{"compound": "orthorhombic AlAsGaP", "space_group": "Pmm2", "system": "cadmium substituting for aluminum (Cd_{Al}), substitution level 1/8", "method": "DFT-HSE06", "calculated largest gap near EF [eV]": 1.707, "calculated energy gap between occupied and unoccupied states [eV]": 0.000}
{"compound": "La2GeMoO8", "space_group": "I-4", "system": "neutral Mo vacancy, 48-atom cell", "method": "DFT-HSE06", "calculated largest gap near EF [eV]": 1.909, "calculated energy gap between occupied and unoccupied states [eV]": 0.557, "net μ_spin per cell [μB]": 6, "highest spin moment of any atom [μB]": 0.990}
{"compound": "orthorhombic lithium metasilicate", "space_group": "Cmc2₁", "method": "DFT (LDA)", "calculated largest gap near EF [eV]": 5.303, "calculated energy gap between occupied and unoccupied states [eV]": 5.303}
{"compound": "hilgardite-1A (B₅Ca₂ClH₂O₁₀)", "space_group": "P1", "method": "DFT-HSE06", "calculated largest gap near EF [eV]": 6.930, "calculated energy gap between occupied and unoccupied states [eV]": 6.930}
{"compound": "orthorhombic AgInSSe", "space_group": "I2₁2₁2₁", "system": "germanium substituting for indium (Ge_{In}), substitution level 1/8", "method": "DFT-HSE06", "calculated largest gap near EF [eV]": 0.813, "calculated energy gap between occupied and unoccupied states [eV]": 0.000}
{"compound": "rhombohedral Bi₂NaO₆Sc", "space_group": "R3", "method": "DSH", "remark": "doubtful", "calculated largest gap near EF [eV]": 2.294}
{"compound": "monoclinic Al₄N₈Sc₃Y", "space_group": "Cm", "method": "optB88-vdW", "calculated largest gap near EF [eV]": 0.965, "calculated energy gap between occupied and unoccupied states [eV]": 0.965}
{"compound": "trigonal lithium niobate", "method": "DFT-PBEsol", "calculated largest gap near EF [eV]": 3.493, "calculated energy gap between occupied and unoccupied states [eV]": 3.493, "observed": "band gap = 4.19 eV (ultraviolet reflectivity)"}
{"compound": "tetragonal tin disulfide", "space_group": "I4₁/amd", "system": "lutetium substituting for tin (Lu_{Sn}), substitution level 1/8", "method": "DFT-HSE06", "calculated largest gap near EF [eV]": 1.660, "calculated energy gap between occupied and unoccupied states [eV]": 0.000, "observed": "undoped SnS2 (P-3m1): band gap = 2.2 eV (298 K, direct)"}
{"compound": "Al3P2As", "space_group": "Pm", "system": "Sn substituting for Al (site 5 of 6), 1 in 12", "method": "rev-vdW-DF2", "calculated largest gap near EF [eV]": 1.290, "calculated energy gap between occupied and unoccupied states [eV]": 0.000}
{"compound": "monoclinic Cu₂O₄SiZn", "space_group": "C2/m", "system": "fluorine substituting for oxygen (F_{O}) (4-fold site), substitution level 1/16", "method": "DFT-PBEsol", "calculated largest gap near EF [eV]": 0.713, "calculated energy gap between occupied and unoccupied states [eV]": 0.000}
{"compound": "eulytite (bismuth orthosilicate)", "system": "lithium substituting for bismuth (Li_{Bi}), substitution level 1/8", "method": "HISS", "remark": "doubtful", "calculated largest gap near EF [eV]": 2.942, "observed": "undoped Bi4Si3O12 (I-43d): optical gap = 4.35 eV (single crystal, transmission cut-off wavelength)"}